Ba2CdTeS6 (I4/m) (at 4.5 GPa) was studied in DFT-PBEsol, where its density of electronic states g(E) within roughly 0.2 eV on either side of the Fermi level equals 0.200 states/eV per atom. WNb2C3 (P-3m1) (-2% biaxial strain in the (0001) plane) was studied in DFT-PBE, where its perpendicular strain ε⊥ along the (0001) normal equals 1.749 %. rock salt vanadium carbide (Fm-3m) (-1.6% (001) biaxial strain) was studied in GFN1-xTB (tight binding), where its volume equals 8.6 Å3/atom. When unstrained VC (Fm-3m) is measured, the volume is 9.14 Å³/atom (diffraction). Within DFT-PBEsol, orthorhombic NbWCSi (Pmm2) is found to have a calculated VBM–CBM gap of 0.00 eV. Within Stillinger-Weber (force field), a 2D sheet of WMoS4 (uniaxial strain of +3% in the sheet plane, transverse to the shortest primitive vector) is found to have a strain energy of 8.363 meV/atom and a uniaxial membrane stress (negative in compression) of 3.124 N/m. Within DFT-PBE, tetragonal Pb2CuCdO4 (P4/mmm) is found to have a density of electronic states g(E) within roughly 0.2 eV on either side of the Fermi level of 0.105 states/eV per atom. Within PET-MAD-S 1.6 (machine-learned potential), Ruddlesden-Popper barium orthoplumbate (I4/mmm) is found to have a volume of 17.9 Å3/atom. In the lab, it shows a volume of 17.53 Å³/atom (diffraction). Within PBE+U, CsGdCdTe3 (Cmcm) is found to have a net magnetization of 0.00 Bohr magnetons per atom. Within PET-OMat-S+D3(BJ) (machine-learned potential), trigonal Mg3H4Se5 (P-3m1) (external pressure of 2 GPa) is found to have a volume of 16.9 Å3/atom. Within DFT-PBE, orthorhombic TiTaN (Cmmm) (shear strain of +5.4% between the [100] and [001] directions) is found to have an avg. NN distance rNN of 2.070 Å, a shortest Ta–neighbor distance in the first coordination shell of 2.091 Å and a maximum first-shell bond length around tantalum of 2.171 Å. Within DFT-PBE, orthorhombic GaC2N (Pmm2) is found to have a density of electronic states g(E) within roughly 0.2 eV on either side of the Fermi level of 0.072 states/eV per atom. orthorhombic Fe7Pt8Co (Cmmm) was studied in AM05 (remark: doubtful: it includes the strain energy of another functional's geometry), where its E_f equals -0.19 eV per atom. orthorhombic Pb2SnTiO6 (Pmm2) was studied in MACE-MPA-0 (machine-learned potential), where its volume equals 13.7 Å3/atom. Within PET-OMat-S (machine-learned potential), orthorhombic TaVO5 (Pmn2_1) (+1.5% (100) biaxial strain) is found to have a volume of 13.6 Å3/atom. As measured, unstrained TaVO5 (Pnma) has a volume of 16.19 Å³/atom (diffraction). tetragonal Mn4FeNi5 (P4/mmm) was studied in PET-OMat-S (machine-learned potential), where its E_f equals -0.04 eV per atom. Within DFT-PBEsol, VNiSb (F-43m) is found to have a G_VRH of 52.40 GPa, a VRH Young's modulus of 139.7 GPa, an elastic stiffness coefficient c11 of 211.3 GPa, an elastic stiffness coefficient c44 of 51.36 GPa, a max. atomic spin moment ms of 1.738 μB and a Hill-averaged Poisson ratio of 0.333. rock-salt CsCl (Fm-3m) was studied in DFT (LDA), where its volume equals 38.2 Å3/atom. In experiments on it, the volume is 43.24 Å³/atom (diffraction). hexagonal PtSTe (P6_3mc) was studied in PBE+D3(BJ), where its volume equals 20.5 Å3/atom. PbSrHfNbO6 (F-43m) was studied in WC, where its E_f equals -2.82 eV per atom. hexagonal SbPbS2 (P6_3/mmc) was studied in DFT (LDA), where its density equals 6.385 g cm⁻³, its avg. NN distance rNN equals 2.721 Å, its lattice constant a equals 3.628 Å, its unit cell dimension c equals 17.94 Å and its average Sb-site bond length (6 nearest neighbors) equals 2.702 Å. Within DFT-PBEsol, tetragonal Sr2ZrTiO6 (P4mm) is found to have an E_f of -3.32 eV per atom. Within DFT (LDA), BaPbTi2O6 (P4/mmm) (remark: doubtful: it includes the strain energy of another functional's geometry) is found to have an E_f of -3.04 eV per atom. LiInHf2O6 (R3) (-1% uniaxial strain along [0001]) was studied in DFT-PBEsol, where its average strain perpendicular to the loading direction equals 0.182 %. TiSiC2 (R3m) (-2% biaxial strain in the (0001) plane) was studied in DFT-r2SCAN (remark: without LO-TO splitting), where its maximum zone-center phonon frequency (no LO-TO splitting) equals 783 cm-1.